AuIn2 in Fm-3m
functional: PBEsol
ΔE_f: -0.3 eV atom⁻¹
measured: formation enthalpy -18 kcal/mol, or -0.26 eV/atom (298.15 K)

rhombohedral GaInNSb in R3m
functional: PET-OMat-S (machine-learned potential)
remark: doubtful: it includes the strain energy of another functional's geometry
ΔE_f: 0.0 eV atom⁻¹

Pb2MgMoO6 in I4/m
functional: PBE
ΔE_f: -1.8 eV atom⁻¹

rhombohedral MgSiO3 (magnesium metasilicate) in R3c
functional: RPBE
ΔE_f: -2.3 eV atom⁻¹
measured: MgSiO3 (enstatite, Pbca): formation enthalpy -1549 kJ/mol, or -3.2109 eV/atom (298 K)

tetragonal CdSn2ZnO4 in P4mm
functional: r2SCAN+rVV10
ΔE_f: -1.3 eV atom⁻¹

monoclinic Cd3HgTe2Se2 in Pm
functional: WC
remark: doubtful: it includes the strain energy of another functional's geometry
ΔE_f: -0.4 eV atom⁻¹

ReMoO6 in P4/mmm
functional: LDA
ΔE_f: -2.2 eV atom⁻¹

cubic Sc3TiN4 in Pm-3m
functional: LDA
remark: doubtful: it includes the strain energy of another functional's geometry
ΔE_f: -2.4 eV atom⁻¹

trigonal Li2CrO2 in P-3m1
functional: PBEsol
ΔE_f: -1.5 eV atom⁻¹

orthorhombic TiMoIrAg in Pmm2
functional: rSCAN
remark: doubtful: it includes the strain energy of another functional's geometry
ΔE_f: 0.0 eV atom⁻¹

orthorhombic PbCdS2 in Pmn21
functional: PBEsol
ΔE_f: -0.5 eV atom⁻¹

ZnSnN2 in P3m1
functional: revPBE+D3(BJ)
ΔE_f: 0.2 eV atom⁻¹

orthorhombic ZnAg3 in Cmmm
functional: PET-OMat-S (machine-learned potential)
ΔE_f: 0.0 eV atom⁻¹

rhombohedral CsICl2 (cesium dichloroiodide) in R-3m
functional: SCAN
ΔE_f: -1.4 eV atom⁻¹
measured: formation enthalpy -511 kJ/mol (powder, reaction calorimetry with aqueous silver nitrate)

cubic ScTlGe in F-43m
functional: PBE
ΔE_f: 0.2 eV atom⁻¹

cubic LiOsGe2O6 in Fm-3m
functional: r²SCAN
ΔE_f: -0.9 eV atom⁻¹

SrZnOsO4 in I4mm
functional: r²SCAN
ΔE_f: -1.5 eV atom⁻¹

Pd8In3Bi in P-6m2
functional: PBE
ΔE_f: -0.4 eV atom⁻¹

GaAlSb2 in Ima2
functional: PET-OMAD-S (machine-learned potential)
ΔE_f: -0.1 eV atom⁻¹

orthorhombic HgLiTe in Pnma
functional: PET-OMat-S (machine-learned potential)
ΔE_f: -0.4 eV atom⁻¹

trigonal Ge2Ga2Te5 in P-3m1
functional: PET-MAD-S 1.6 (machine-learned potential)
remark: doubtful: it includes the strain energy of another functional's geometry
ΔE_f: -0.1 eV atom⁻¹

rhombohedral BaAl2TiO6 in R32
functional: PBEsol
ΔE_f: -2.8 eV atom⁻¹

tetragonal Ba3CdP2O in P4/mmm
functional: SevenNet-l3i5 (machine-learned potential)
ΔE_f: -1.2 eV atom⁻¹

pyrargyrite silver thioantimonite
functional: PET-OMat-S+D3(BJ) (machine-learned potential)
ΔE_f: -0.2 eV atom⁻¹
measured: formation enthalpy -141 kJ/mol (298 K, EMF)